DFT results

Calculations on CoCrO4 (space group #63) with DFT-r2SCAN yield a volume of 11.6 Å³/atom. In experiments on CoCrO4 (Cmcm), the volume is 11.92 Å³/atom (diffraction).
With r²SCAN+rVV10, we obtain for RbAuSe (space group #63) a shear modulus of 8 GPa and a Young's modulus of 21 GPa.
With r²SCAN+U, we obtain for α-Al2O3 (space group #167) a calculated least direct gap of 7.14 eV. When it is measured, the band gap is 8.7 eV (hR10, ceramic, >99% purity).
With DFT-r2SCAN, we obtain for Mg6Ni2Sn (space group Immm) a net moment of 0.00 μB/atom.
Calculations on Na2ZnCl4 (space group #227) with DFT-r2SCAN yield a net moment of 0.00 μB/atom.
With HSEsol, we obtain for Hg3AsSe4Br (space group #186) a calculated band gap of 1.95 eV. In experiments on it, the band gap is 2.1 eV (optical absorption).
Calculations on HfVO4 (space group Imma) with DFT-r2SCAN yield an energy of formation of -3.10 eV/atom.
Calculations on MgSn(BO3)2 (space group #167) with DFT-r2SCAN yield an electronic permittivity by r2SCAN of 3.12.
Calculations on Rh2HfGa (space group #225) with DFT-r2SCAN yield a net moment of 0.10 μB/atom.
With DFT-r2SCAN, we obtain for Hf2TaN2 (space group #160) a net moment of 0.00 μB/atom.
Calculations on NdSBr (space group #14) with DFT-r2SCAN (remark: 4f moments left out) yield a net moment of 0.00 μB/atom.
Calculations on Nowotny–Juza LiCdAs with DFT-r2SCAN yield a shear modulus of 34 GPa and a Young's modulus of 84 GPa.
Calculations on monoclinic KCrF3 with DFT-PBE yield an energy of formation of -2.48 eV/atom.
Calculations on K2PdO2 (space group #71) with DFT-r2SCAN yield a bulk modulus of 64 GPa.
Calculations on LiLa3SnS7 (space group #173) with r²SCANh yield a calculated band gap of 3.14 eV. Measurements on it find a band gap of 2.4 eV (hexagonal).
With DFT-HSE06, we obtain for Ruddlesden-Popper Ba2SnO4 (space group I4/mmm) an energy of formation of -2.40 eV/atom.
With DFT-r2SCAN, we obtain for BaPt(CN)4 (space group #71) a volume of 25.6 Å³/atom.
With r²SCAN+rVV10, we obtain for LiCd2InSe4 (space group #7) a volume of 27.0 Å³/atom.
With r²SCAN+rVV10, we obtain for MnHfN2 (space group #156) a largest atomic moment of 3.59 μB, a magnetisation of 0.00 T and a lead of parallel spins over the best other order of -350.1 meV per magnetic atom.
With the Bethe-Salpeter equation (on r²SCAN's bands, from HSE06's gap), we obtain for Cs2AgF5 (space group #12) (gap: HSE06) a photon energy of the first bright exciton (counted from HSE06's gap) of 1.64 eV.
With DFT-r2SCAN, we obtain for Cs3Al2F9 (space group #160) a calculated band gap of 7.97 eV.
With DFT-r2SCAN, we obtain for GdAuSi (space group #194) a shear modulus of 49 GPa and a Young's modulus of 127 GPa.
With r²SCAN+rVV10, we obtain for Cu4IBr3 (space group #215) a density of 5.53 g/cm³ and a cohesive energy of 3.07 eV/atom.
With DFT-r2SCAN, we obtain for Mg5Tl (space group #8) a volume of 23.3 Å³/atom.